DFT results

compound & symmetry & system & theory & remark & mean atomic volume [Å3/atom] & measured \\
\hline
triclinic C$_{16}$H$_{12}$N$_8$Se$_2$ & P-1 & - & r2SCAN+D3(BJ) & - & 10.5 & - \\
trigonal Na$_2$Li$_4$UO$_6$ & P-3m1 & - & r2SCAN+D3(BJ)-ATM & - & 12.9 & - \\
α-oxygen (O) & - & (100) in-plane biaxial strain of -3% & DFT-LDA & - & 14.7 & - \\
MnH12TeO9 & R3 & at 3 GPa & PET-OMat-S (machine-learned potential) & - & 8.8 & - \\
rhombohedral Pd$_4$Ag & R-3m & -1% axial strain in the [11-20] direction & PET-OMAD-S (machine-learned potential) & - & 14.9 & - \\
tetragonal Lu$_2$IrCo & P4/mmm & - & PET-OMat-S (machine-learned potential) & - & 18.2 & - \\
tetragonal Pb$_4$SnSTe$_4$ & I4mm & - & r2SCAN+rVV10 & - & 32.4 & - \\
tetragonal YCd$_2$Al$_2$ & I4/mmm & - & r2SCAN+SOC & - & 21.5 & - \\
orthorhombic Os$_2$BC$_3$ & Fmm2 & - & DFT (PBEsol) & - & 9.6 & - \\
monoclinic In$_2$Ga$_4$Te$_5$Se & Cm & (010) in-plane biaxial strain of +1.5% & r2SCAN+D3(BJ) & - & 32.1 & - \\
orthorhombic ScAgSnS$_4$ & Imma & - & DFT (r2SCAN) & - & 22.3 & - \\
triclinic SnTeS$_4$ & P-1 & (100) in-plane biaxial strain of +1% & r2SCAN+D3(BJ) & - & 24.3 & - \\
monoclinic C$_{12}$H$_{20}$CoN$_2$O$_{12}$ & C2/m & under 0.5 GPa pressure & r2SCAN+rVV10 & doubtful: it relaxed to a cell whose proportions differ from the given one's by over 8% & 8.7 & C12H20CoN2O12 (C2/m) at ambient pressure: volume 9.18 Å³/atom (293 K, diffraction) \\
TaVO4 & Pmc21 & - & DFT (PBEsol) & - & 12.0 & - \\
tetragonal Cu$_5$SnGe & P4/mmm & - & DFT (PBEsol) & - & 14.2 & - \\
monoclinic Mg$_2$SbN$_3$ & C2/c & - & PET-OMat-S (machine-learned potential) & - & 13.1 & - \\
orthorhombic YNi$_2$B$_2$ & Fddd & -1% axial strain in the [001] direction & DFT (PBEsol) & - & 12.0 & - \\
orthorhombic Fe$_4$PtPdNi$_2$ & Cmmm & under 10 GPa pressure & DFT (PBEsol) & - & 11.6 & - \\
orthorhombic CuAu$_5$In$_2$ & Pmm2 & (010) in-plane biaxial strain of +1% & MACE-MPA-0 (machine-learned potential) & - & 18.4 & - \\
tetragonal Sc$_4$Zr$_2$Al$_2$SiC & I4/mmm & -1.2% axial strain in the [100] direction & DFT (r2SCAN) & - & 20.9 & - \\
rhombohedral CaBi$_2$TiO$_6$ & R3 & under 4 GPa pressure & hybrid DFT (HSE06) & - & 13.5 & - \\
monoclinic Zn$_3$N$_2$ & C2/m & - & MACE-MPA-0 (machine-learned potential) & - & 11.5 & - \\
tetragonal AlSi$_4$Mo$_5$ & P4/mmm & - & DFT (PBEsol) & - & 14.1 & - \\
orthorhombic HgBe$_2$Te$_3$ & Imm2 & - & PET-OMAD-S (machine-learned potential) & - & 25.5 & - \\